rutile TiO2 (P42/mnm), Cu on Ti's site, charge 0, spin 3/2, about C1 symmetry, nucleus: O with 2 Ti at 1.88 to 1.93 Å and 1 Cu at 1.99 Å, 1.99 Å from the atom with the most spin, mean of 3 alike
functional: hybrid DFT (HSE06)
remark: a lower, rearranged state exists
net p spin on the atom (in its PAW sphere): 0.128 electrons

H2O impurity (one molecule, intact or as two OH) in amorphous 4:1:1 In-Ga-Zn oxide, Fermi level at the conduction band minimum, against water vapour
functional: hybrid DFT (HSE06)
remark: a learned potential made the glass; not checked against measurements, and a related check on crystals missed; without dispersion
standard deviation over sites beside voids of the formation energy (charge 0, as two hydroxyls): 0.44 eV
standard deviation over sites beside voids of the formation energy (charge 0, as a whole molecule): 0.28 eV

the reaction CH2N* → HCN* + H* on Al/Ir-terminated IrAl(110)
functional: RPBE//rev-vdW-DF2
activation barrier from the adsorbed reactant: 1.16 eV

electron-attachment-induced cleavage of vapor-phase HfOBr2 into neutral HfOBr and the atomic bromine anion
functional: r2SCAN-D4//ωB97X-D3(BJ)
remark: not checked against measurements
thermochemical threshold energy at 0 K: 1.03 eV

HCN/NiSi(111) with mixed Ni/Si termination
functional: detailed balance with unit sticking on RPBE//rev-vdW-DF2
remark: the same calculation in rev-vdW-DF2 missed its lab check on binding energies
log10 of the desorption rate constant in s⁻¹ (200 °C): 3.9
log10 of the desorption rate constant in s⁻¹ (300 °C): 6.3
log10 of the desorption rate constant in s⁻¹ (400 °C): 7.9

conversion of adsorbed Ir(C2H5)F5 and adsorbed hydrogen into adsorbed IrF5 and adsorbed C2H6 on Ir(111)
functional: RPBE//rev-vdW-DF2
remark: this method puts whole depositions too far uphill
reaction energy (each species adsorbed separately): 0.05 eV

Al2Sc (Fd-3m), complex of one Sc atom on an Al site and one Al vacancy
functional: DFT (r2SCAN)
remark: not checked against measurements
binding energy (positive if they attract) (Al vacancy and Sc on Al's site): 0.47 eV

HfO2 in the polar orthorhombic phase (space group Pca2_1, No. 29) with uncompensated V_O on 1.56% of O sites, (111) film at +2% biaxial strain, Hf32O63 cell, uniform polarization reversal with the polar and spacer layers swapping roles
functional: DFT (LDA)
remark: the same calculation in r2SCAN+rVV10 missed its lab check; another path to the same state is lower; real films switch at far lower fields
intrinsic coercive field from the path's steepest slope (forward): 19.8 MV/cm
intrinsic coercive field from the path's steepest slope (backward): 18.1 MV/cm

gaseous In(NH3), name: ammineindium
functional: B2GP-PLYP-D3(BJ)//ωB97X-D3(BJ)
remark: not checked against measurements
vertical ionization energy: 4.85 eV
adiabatic ionization energy: 4.87 eV
adiabatic electron affinity (the anion is in loosely held pieces): 0.10 eV
anion vertical detachment energy (the anion is in loosely held pieces): 0.38 eV

hydroxylated m-ZrO2(-111) with 4.5 bridging OH/nm², MoCl5 adsorbed on a full inhibitor layer of (dimethylamino)trimethylsilane (bound by SiMe3(NMe2) + H* → SiC3H9* + C2H7N; 3.0 per nm²), less one molecule per cell,, A = 1.33 nm² per cell
functional: r2SCAN+rVV10
shortest distance from the molecule's Cl to the surface's H: 2.22 Å
shortest distance from the molecule's Cl to the surface's Zr: 2.77 Å
shortest distance from the molecule's Mo to the surface's O: 1.96 Å
height of the precursor's Mo above the undisturbed layer's top heavy atom: -0.6 Å
net Bader charge of the adsorbed molecule: -0.29 e

InGaZnO4 (R3m) with Ca on 11.1% of the Zn sites (1.4×10²¹ cm⁻³), crystal with Ga and Zn in separate layers, periodic array of neutral dopants, at the undoped r2SCAN lattice, no spin-orbit coupling
functional: HSE06 on r2SCAN geometries
remark: not checked against measurements
shift of the valence band edge on doping (aligned at the host's cores): -0.082 eV
spectral weight kept by the valence band edge: 88 %
share of the valence band edge on Ca: 0.6 %
shift of the conduction band edge on doping (aligned at the host's cores): 0.070 eV
spectral weight kept by the conduction band edge: 97 %
share of the conduction band edge on Ca: 0.4 %

gaseous La(iPr-fmd)2, name: bis(N,N'-diisopropylformamidinato)lanthanum
functional: PBE0-D3(BJ)//ωB97X-D3(BJ)
remark: not checked against measurements
vertical ionization energy: 4.22 eV
adiabatic ionization energy: 4.00 eV
adiabatic electron affinity: 0.06 eV
anion vertical detachment energy: 0.19 eV

zinc-blende AlAs (F-43m), C(As) center, charge -1, atom: As with 4 Al at 2.45 to 2.53 Å, 3.9 Å from the defect
functional: r2SCAN ΔSCF
remark: such values missed their lab check
core-level As 3d binding-energy shift (relative to the perfect crystal): -0.36 eV
initial-state part of the As 3d shift (relative to the perfect crystal): -0.34 eV
final-state (screening) part of the As 3d shift (relative to the perfect crystal): -0.02 eV

elementary step SiCl3N(CH3)2* + * → N(CH3)2* + SiCl3* on tetragonal WSi2(112) with Si termination
functional: RPBE//rev-vdW-DF2
remark: not checked against measurements
reaction energy (each species adsorbed separately): -1.37 eV

NH2 on EtCp-precovered Rh(111) (1.9 EtCp/nm²), in-plane cell area 1.57 nm²
functional: r2SCAN+rVV10//rev-vdW-DF2
remark: the same calculation in rev-vdW-DF2 missed its lab check on clean surfaces; the slab's lower magnetic state isn't used; the clean surface's cell may differ in width
change in adsorption energy from the clean surface (positive if weaker): 0.27 eV

reaction Ni(tmeda)Cl2* → Ni(CH3N(CH3)CH2CHN(CH3)CH3)Cl2* + H* on Al/Ni-terminated NiAl(110) precovered with 6.1 Cl per nm², 1.64 nm² cell, tmeda: tetramethylethylenediamine
functional: RPBE//rev-vdW-DF2
remark: the layer rearranges into a higher form than its reference, and a lower one may exist; the search may have missed a lower arrangement of the layer; may be bound too weakly, as this method favours another spin
activation barrier from the adsorbed reactant: 3.10 eV
energy of the transition state relative to the gas-phase reactant: 3.16 eV
energy of the transition state less that on the clean surface, both relative to the gas: 0.61 eV

(110) surface of tungsten carrying 8.0 F per nm² on the terrace, etch step *WF3 + *F → WF4(g) (the W is an adatom, and takes F from the terrace), surface area of 1.13 nm² per cell
functional: r2SCAN+rVV10
remark: not checked against measurements; a higher saddle may lie on the way
activation barrier: 1.00 eV
reverse barrier (from the adsorbed products): 0.85 eV

gaseous CrCl3, name: chromium trichloride
functional: ωB97X-D3(BJ)
Cr-Cl distance (center to ligand): 2.119 Å
Cl-Cr-Cl angle: 119 degrees

gaseous iPrCp, name: isopropylcyclopentadienyl radical
functional: ωB97X-D3(BJ)
shortest C-H bond length: 1.089 Å
longest C-H bond length: 1.107 Å
shortest C-C bond length: 1.361 Å
longest C-C bond length: 1.540 Å

the gas-phase dissociative ionization e⁻ + HfH2Cl2 → HfHCl2 + H⁺ + 2 e⁻
functional: B2GP-PLYP-D3(BJ)//ωB97X-D3(BJ)
remark: not checked against measurements
thermochemical threshold energy at 0 K: 16.81 eV

reaction of water with Si(OH)2F–CH2SiH3 (model compound for SiC or SiCO) that cleaves the Si–C linkage in aqueous solution, 3 additional explicit water molecules, pure water, associative mechanism
functional: LC-ωPBE-D3(BJ)/SMD//B3LYP-D4
remark: this method missed its lab check
Gibbs energy barrier at 25 °C (largest rise from the reactants or any minimum reached first): 171.5 kJ/mol
log10 of the Eyring rate per bond in s⁻¹ (25 °C, in pure water): -17.3

a-As2Se3, reaction As-Se + H2O → As-OH + H-Se of one molecule with one As-Se bond, for cleavage of one 2.52 Å bond selected for a low transition-state energy, where the attacked As has 3 Se neighbors and the departing Se has 2 As neighbors, with an As–Se–As angle of 87°
functional: rev-vdW-DF2 on r2SCAN+rVV10 geometries
remark: barely checked against measurements; a learned potential made the glass; probably about 0.2 eV too low, to judge by coupled cluster on molecules; includes a lasting rearrangement of the glass
transition-state energy (relative to the free gas and the empty glass): 0.55 eV

4H-SiC, B(Si)-F(C) pair, 4H polytype, charge +2, on the Si site with 4 C at 1.88 to 1.89 Å and the C site with 4 Si at 1.88 to 1.90 Å, atom: B with 3 C at 1.63 to 1.64 Å, part of the defect
functional: r2SCAN ΔSCF
remark: such values missed their lab check, which had only other elements
core-level B 1s binding-energy shift (relative to B on Si's site at charge -1): 1.60 eV
initial-state part of the B 1s shift (relative to B on Si's site at charge -1): 1.49 eV
final-state (screening) part of the B 1s shift (relative to B on Si's site at charge -1): 0.11 eV

Ru2Al3 (I4/mmm), Al excess of 0.2 at.%
functional: r2SCAN + transition-state theory with r2SCAN vibrations
remark: this method missed its lab check on diffusion in compounds; uses lower magnetic states in which it wasn't relaxed; a lower path may exist
Arrhenius activation energy at 300 °C of the net-transport (not tracer) diffusivity of Al (along c): 3.91 eV
log10 of the net-transport (not tracer) diffusivity of Al in cm²/s at 100 °C (along c): -56.6
log10 of the net-transport (not tracer) diffusivity of Al in cm²/s at 300 °C (along c): -38.2
log10 of the net-transport (not tracer) diffusivity of Al in cm²/s at 400 °C (along c): -33.1
prefactor of the net-transport (not tracer) diffusivity of Al (along c): 0.0002 cm²/s
activation volume of the net-transport (not tracer) diffusivity of Al (along c): 0.86 atomic volumes

isolated Au⁰–Pb⁰ atom pair, putative electronic ground state
functional: scalar-relativistic r2SCAN
highest occupied orbital energy (1 Å apart): -6.11 eV
highest occupied orbital energy (1.1 Å apart): -5.78 eV
highest occupied orbital energy (1.2 Å apart): -5.01 eV
highest occupied orbital energy (1.3 Å apart): -4.80 eV
highest occupied orbital energy (1.4 Å apart): -5.14 eV
highest occupied orbital energy (1.5 Å apart): -4.84 eV

InTe (Fm-3m)
functional: DFT (r2SCAN)
remark: without dispersion, so weakly bound layers or chains may lie too far apart
lattice constant a: 6.233 Å
measured: a = 6.177 Å (298 K)

ZnSe (F-43m), intrinsic-type stacking fault on the (111) plane, 3% compressive strain normal to the plane, including the work done against the constant normal stress
functional: DFT (r2SCAN)
expansion normal to the fault: 0.033 Å
step in an electron's potential energy across the fault (going towards the cation face): 0.017 eV

alpha-quartz SiO2, Cr(i) center
functional: r2SCAN with HSE06 band edges
remark: a lower state may be missing; less sure for a partly filled d or f shell; the host's gap may be too narrow
transition level above valence band (+1/0): 5.95 eV
transition level below conduction band (+1/0): 1.85 eV
transition level above valence band (0/-2): 7.23 eV
transition level below conduction band (0/-2): 0.56 eV

Hf/C co-substituted wurtzite AlN (4.17% of cation sites Hf, 4.17% of anion sites C), σ = 0, Al46Hf2C2N46 SQS (one configuration), homogeneous P reversal, wurtzite → h-BN-like → inverted wurtzite
functional: r2SCAN+rVV10
volume per cation site (at the transition state): 20.06 Å³
c/a ratio (at the transition state): 1.302
calculated band gap (at the transition state): 3.64 eV

AlN(0001), with OH on three in four of the top Al atoms and H2O on the rest, surface O atom (bonded to H and Al, and to Hf of the adsorbate; donating an H bond to Cl; 0.1 Å below the adsorbate-free surface's top heavy atom; one of 3 alike) beside intact adsorbed HfCl4, coverage 1.00 per nm²
functional: r2SCAN on r2SCAN+rVV10 geometries
remark: the slab has an unscreened polarization field; the surface is metastable, as it has a lower form; at best metastable, as a reacted form is lower; a bond of the surface opens
Bader charge of O (ground state): -1.48 e
Bader charge of O (with the core hole, counting its charge): -0.90 e
range of the initial-state O 1s shifts over the like atoms (highest less lowest): 0.27 eV

ionizing electron–molecule collision e + Re(OH) → OH + Re⁺ + 2e in the gas phase
functional: r2SCAN-D4//ωB97X-D3(BJ)
remark: not checked against measurements; includes a large, rough spin-orbit shift
thermochemical threshold energy at 0 K: 11.15 eV

gas-phase dissociative ionization e⁻ + NEtMe2 → CH3N(CH2)CH2CH3⁺ + H + 2 e⁻, parent molecule: ethyldimethylamine
functional: PBE0-D3(BJ)//ωB97X-D3(BJ)
thermochemical threshold energy at 0 K: 9.21 eV